First-principles data

With r²SCAN, we obtain for Pb$_{2}$CdTeO$_{6}$ in Fm$\bar{3}$m a volume of 14.1 Å³ per atom.

Calculations on intermetallic Li$_{2}$Zn in Cmcm with SevenNet-0 (machine-learned potential) yield a volume of 15.8 Å³ per atom.

With r²SCAN, we obtain for LaSi$_{2}$Ge$_{3}$ in Imm2 a volume of 20.3 Å³ per atom.

With AM05, we obtain for RhMnBaP₂ in No. 119 a volume of 18.6 Å³ per atom.

With PBEsol, we obtain for KNa3S4O10 in Pm a volume of 16.5 Å³ per atom.

With r²SCAN, we obtain for macedonite (lead titanate) a volume of 13.0 Å³ per atom. When PbTiO3 (P4mm) is measured, the volume is 12.67 Å³/atom (158 K, diffraction).

With HSE12, we obtain for intermetallic IrNiCuAl$_{3}$ in P4mm a volume of 12.7 Å³ per atom.

Calculations on Ba4Au in Pm-3m with PBEsol yield a volume of 52.6 Å³ per atom.

With PBEsol, we obtain for nickel tin germanide (Ni$_{4}$Sn$_{5}$Ge$_{3}$) in P$\bar{4}$3m ([001] axis strained uniaxially by +2.4%) a volume of 18.3 Å³ per atom.

With r²SCAN, we obtain for TiSiC2 in P63mc (at 10 GPa) a volume of 11.1 Å³ per atom.

With r²SCAN, we obtain for Ti2TaNbCu8 in C2/m a volume of 13.2 Å³ per atom.

With PET-OMat-S+D3(BJ) (machine-learned potential), we obtain for BeMgSn2As4 in I-42m a volume of 24.4 Å³ per atom.

With PET-OMat-S (machine-learned potential), we obtain for Nb3VNi4 in I4mm a volume of 14.1 Å³ per atom.

Calculations on intermetallic Ir$_{2}$InPb in P4/mmm with vdW-DF-cx yield a volume of 18.0 Å³ per atom.

With PET-MAD-S 1.6 (machine-learned potential), we obtain for GeSiS4 in I-4 a volume of 23.3 Å³ per atom.

Calculations on intermetallic LaPdAu$_{2}$ in R3m with AM05 yield a volume of 21.2 Å³ per atom.

With r²SCAN, we obtain for Na$_{2}$ThPbSeS$_{3}$ in Pm a volume of 25.9 Å³ per atom.

With HSE06, we obtain for La2PdCuGe2 in P-6m2 (at 3 GPa) a volume of 22.0 Å³ per atom.

Calculations on barium tantalum oxide (Ba$_{3}$Ta$_{2}$O$_{8}$) in R$\bar{3}$m with r2SCAN+rVV10 yield a volume of 17.2 Å³ per atom.

With LDA, we obtain for intermetallic BaCu$_{2}$In in R$\bar{3}$m a volume of 23.4 Å³ per atom.

With r2SCAN+D3(BJ), we obtain for CsBrF$_{2}$ in P6$_{3}$/mmc a volume of 30.5 Å³ per atom.

Calculations on AgH$_{2}$N in P$\bar{4}$2$_{1}$m with HSE06+D3(BJ) yield a volume of 8.9 Å³ per atom.

Calculations on BaS3 in C2/m with LDA yield a volume of 23.5 Å³ per atom. In experiments on BaS3 (P21212), the volume is 24.16 Å³/atom (diffraction).

Calculations on indium aluminum phosphide (In$_{2}$Al$_{3}$P$_{5}$) in I$\bar{4}$m2 with PBEsol yield a volume of 22.3 Å³ per atom.